Simulation summary

[r²SCAN+D3] Sm2Ti2O5S2 (I4/mmm, #139): cell volume per atom = 15 Å³/atom [experiment: volume 15.22 Å³/atom (diffraction)]
[MS2] 3C-silicon carbide: bulk modulus B = 229 GPa [experiment: bulk modulus 225 GPa (β (3C), 298 K, from elastic constants)]
[SCAN] Pt (Fm-3m): spin moment per Pt atom = 0.29 μB
[revTPSS] AlB2-type YB2 (P6/mmm): a-axis length = 3.283 angstrom, lattice parameter c = 3.838 angstrom [experiment: a = 3.304, c = 3.843 Å (polycrystal, X-ray diffraction)]